With AM05, we obtain for TiNbCAs [P4/mmm] a density of states within about 0.2 eV of the Fermi energy of 0.539 states/eV per atom and an average Fermi velocity of 5.530 10⁵ m/s.

With MACE-MPA-0 (machine-learned potential), we obtain for δ-titanium dihydride [Fm-3m] (-1.5% (001) biaxial strain) a mean atomic volume of 7.0 A^3/atom. When unstrained TiH2 (Fm-3m) is measured, the volume is 7.42 Å³/atom (diffraction).

Calculations on cubic cadmium(II) sulfide [F-43m] with PBEsol yield a mean atomic volume of 24.8 A^3/atom. Measurements on it find a volume of 24.81 Å³/atom (diffraction).

Calculations on MoCoRhCu [I-4m2] with PET-OMat-S (machine-learned potential) yield a bulk modulus of 221 GPa.

With PBEsol, we obtain for rock-salt magnesia a polycrystalline shear modulus in the Voigt-Reuss-Hill approximation of 127.6 GPa, a Hill-averaged Young's modulus of 303.0 GPa, an elastic constant C11 of 300.5 GPa, an elastic constant C12 of 91.72 GPa, an elastic constant C44 of 146.0 GPa and a highest zone-center phonon frequency of the computed cell of 540.6 1/cm. As measured, it has a shear modulus of 131 GPa, a Young's modulus of 310 GPa (ceramic, typical value), a C11 of 297.08 GPa (single crystal, 298 K), a C12 of 95.1 GPa (293 K) and a C44 of 148 GPa (single crystal, 298 K, adiabatic).

With r2SCAN, we obtain for cristobalite-type boron phosphate [I-4] (+0.5% (110) biaxial strain) an a of 4.361 Å, a c-axis length of 6.695 Å, a ρ_calc of 2.760 g cm⁻³, a mean NN distance of 1.475 Å and an out-of-plane strain ε⊥ for the (110) orientation of -0.207 %. As measured, unstrained BPO4 (I-4) has a = 4.33 Å (powder, X-ray diffraction) and a density of 2.81 g/cm³.

Calculations on sphalerite zinc(II) selenide (+3% biaxial strain in (110), no Poisson relaxation) with Stillinger-Weber (force field) yield a ΔE vs. the undeformed cell of 19.05 meV atom⁻¹ and a mean in-plane stress σ∥ (positive = tensile) of 4.421 GPa.

With r2SCAN, we obtain for Nb2C [P-3m1] a ρ0λ along c of 22.60 10⁻¹⁶ Ω m².

Calculations on Nb3CN2 [I4/mmm] with PET-OMat-S (machine-learned potential) yield a lowest zone-center optical phonon frequency (negative if imaginary) of 123.8 1/cm.

Calculations on ilmenite-type magnesium metasilicate with PBEsol yield a bulk modulus of 202 GPa. Experiment gives it a bulk modulus of 212 GPa (ilmenite, adiabatic).

With PBEsol, we obtain for LiCu2 [P6/mmm] a ⟨ρλ⟩ (orientational average) of 8.223 10⁻¹⁶ Ω m², an in-plane ρλ product of 9.027 10⁻¹⁶ Ω m², a ρ0λ along c of 6.981 10⁻¹⁶ Ω m² and a Poisson's ratio from the Hill-averaged bulk and shear moduli of 0.381.

Calculations on zinc-blende InP [F-43m] (+2.4% uniaxial strain along [111]) with PBEsol yield an a of 5.908 Å, a ρ_calc of 4.700 g cm⁻³, a mean NN distance of 2.552 Å, a shortest bond length from In to its first coordination sphere of 2.552 Å, a maximum first-shell bond length around indium of 2.576 Å and a mean lateral strain ε_lat of -0.543 %. Experiment gives unstrained InP (F-43m) a = 5.86 Å (single crystal, 300 K). Experiment gives unstrained InP (cubic -43m, F-43m) a density of 4787 kg/m³.

With PBEsol, we obtain for NbWCN [P3m1] a phonon-limited basal-plane resistivity at 300 K of 21.75 uOhm cm, a 300 K lattice-scattering resistivity along c of 25.78 uOhm cm, an electron-phonon coupling constant λ of 0.290 and a 300 K electron mean free path of 9.874 nm.

With GW (G0W0@PBEsol), we obtain for cubic potassium tantalum oxide a calculated bandgap of 3.37 eV. When it is measured, the band gap is 3.5 eV (perovskite).

With PBEsol, we obtain for 2H-silver gallium oxide (remark: doubtful) a directional harmonic mean hole mass ⟨1/mh*⟩⁻¹ of 1.389 m₀.

Calculations on Ruddlesden-Popper barium orthostannate with PBEsol yield an a of 4.153 Å, a c-axis length of 13.16 Å, a ρ_calc of 6.691 g cm⁻³, a mean NN distance of 2.220 Å, a shortest bond length from Sn to its first coordination sphere of 2.072 Å and a maximum first-shell bond length around tin of 2.077 Å. When Ba2SnO4 (I4/mmm) is measured, a = 4.14, c = 13.295 Å (K2MgF4 type). When Ba2SnO4 (I4/mmm) is measured, the density is 6.4 g/cm³ (nanostructure, experimental, nanocrystalline powder, hydrostatic in toluene).

With PBEsol, we obtain for Ta2TiC3 [P-3m1] an intrinsic resistivity at 300 K of 15.5 uOhm cm.

Calculations on zinc-blende boron arsenide with LDA yield a directional harmonic mean hole mass ⟨1/mh*⟩⁻¹ of 0.234 m₀.

Calculations on alpha-hafnium with LAK yield a density of states within about 0.2 eV of the Fermi energy of 0.602 states/eV per atom and an average Fermi velocity of 5.085 10⁵ m/s.

With PBEsol, we obtain for A-type lanthanum(III) oxide (ε_[11-20] = +1%, uniaxial) a mean lateral strain ε_lat of -0.414 %.

Calculations on B2 rubidium chloride with PET-OMAD-S (machine-learned potential) yield a polycrystalline shear modulus in the Voigt-Reuss-Hill approximation of 11.35 GPa, a Hill-averaged Young's modulus of 28.56 GPa, an elastic constant C11 of 43.28 GPa, an elastic constant C12 of 7.98 GPa, an elastic constant C44 of 8.38 GPa and a Poisson's ratio from the Hill-averaged bulk and shear moduli of 0.259. As measured, RbCl (Fm-3m) has a shear modulus of 7.4 GPa (polycrystal, 298 K). As measured, RbCl (cubic, Fm-3m) has a Young's modulus of 21 GPa (polycrystal, 293 K) and a Poisson's ratio of 0.29 (293 K, polycrystal average from single-crystal data).

With PBEsol, we obtain for cubic aluminium phosphide (+2.4% (001) biaxial strain) a mean atomic volume of 20.9 A^3/atom.

With PBEsol, we obtain for 2H-elemental silver (ε_[1-100] = +1%, uniaxial) a mean lateral strain ε_lat of -0.356 %.

With PBEsol, we obtain for B4C3 [R-3m] a bulk modulus of 299 GPa.